Task: estimate the vdW-DF3-opt2 result for Cd2SnO4 in Pbam.
Answer: average volume per atom 13 A^3/atom
Measurements on it find a volume of 12.51 Å³/atom (diffraction).